CsCl-type BeCo was studied in PBEsol, where its V/N equals 8 A^3/atom. As measured, it has a volume of 8.85 Å³/atom (diffraction).
Within PET-OMat-S (machine-learned potential), monoclinic Ni<sub>2</sub>Pd<sub>2</sub>GeSi<sub>3</sub> in Pm is found to have a V/N of 14 A^3/atom.
tetragonal CaLi<sub>2</sub> in I4<sub>1</sub>/amd was studied in r²SCAN+D3(BJ), where its V/N equals 28 A^3/atom. When CaLi2 (Fd-3m) is measured, the volume is 28.94 Å³/atom (diffraction).
hexagonal ordered ZnS<sub>0.5</sub>Se<sub>0.5</sub> in P6<sub>3</sub>mc was studied in PET-OMat-S+D3(BJ) (machine-learned potential), where its V/N equals 21 A^3/atom.
tetragonal Ga<sub>2</sub>Al<sub>3</sub>PAs<sub>4</sub> in I-4m2 was studied in PBEsol, where its V/N equals 22 A^3/atom.
Within PBE, orthorhombic ordered Hf<sub>0.5</sub>Ti<sub>0.5</sub>O<sub>2</sub> in Pnc2 is found to have a V/N of 12 A^3/atom.
LaCuOS in P4/nmm was studied in PBE, where its V/N equals 17 A^3/atom. Measurements on it find a volume of 17.00 Å³/atom (diffraction).
Within PET-OMAD-S (machine-learned potential), cubic ordered Ba<sub>0.75</sub>Sr<sub>0.25</sub> in Fm-3m is found to have a V/N of 56 A^3/atom.
tetragonal Na<sub>2</sub>TaNbO<sub>6</sub> in P4/m was studied in LDA, where its V/N equals 12 A^3/atom.
rhombohedral indium(II) telluride in R3m was studied in PBE+D3(BJ), where its V/N equals 35 A^3/atom. Measurements on InTe (Fm-3m) find a volume of 29.22 Å³/atom (diffraction).
tetragonal In<sub>2</sub>AsBi in P4mm was studied in r²SCAN+D3(BJ), where its V/N equals 28 A^3/atom.
Within PET-OMat-S+D3(BJ) (machine-learned potential), cubic ordered InSb<sub>0.75</sub>P<sub>0.25</sub> in P-43m is found to have a V/N of 33 A^3/atom.
monoclinic ordered CuHf<sub>0.5</sub>Zr<sub>1.5</sub> in Cm was studied in SevenNet-l3i5 (machine-learned potential) (remark: doubtful: it relaxed to a cell whose proportions differ from the given one's by over 8%), where its V/N equals 20 A^3/atom.
Within PBE, Sn3SiGe2O12 in P2 is found to have a V/N of 16 A^3/atom.
Within PBEsol, HfTiGe2Si2 in C2 is found to have a V/N of 16 A^3/atom.
Within LDA, orthorhombic GeS in Pnma is found to have a V/N of 19 A^3/atom. Measurements on it find a volume of 20.48 Å³/atom (diffraction).
Within r2SCAN, orthorhombic AgCuAl<sub>4</sub> in Cmme is found to have a V/N of 16 A^3/atom.
Within CHGNet 0.3.0 (machine-learned potential), WTiO4 in Cmmm (remark: doubtful: it relaxed to a cell whose proportions differ from the given one's by over 8%) is found to have a V/N of 12 A^3/atom.
monoclinic Mg<sub>3</sub>Hg<sub>2</sub>S<sub>2</sub>Te<sub>3</sub> in Cm was studied in LDA, where its V/N equals 28 A^3/atom.
monoclinic SnPbSi<sub>6</sub>C<sub>4</sub>Ge<sub>4</sub> in Pm was studied in PBE, where its V/N equals 17 A^3/atom.
rhombohedral AuAlTe<sub>2</sub> in R3m was studied in PBEsol, where its V/N equals 30 A^3/atom.
Within PBE, hcp Fe in P63/mmc is found to have a V/N of 10 A^3/atom. Experimentally, Fe (Im-3m) has a volume of 11.64 Å³/atom (10 K, diffraction).
Sr4H3F5 in P-43m was studied in r2SCAN, where its V/N equals 16 A^3/atom.
orthorhombic TiNbO<sub>4</sub> in Cmmm was studied in optB88-vdW, where its V/N equals 11 A^3/atom.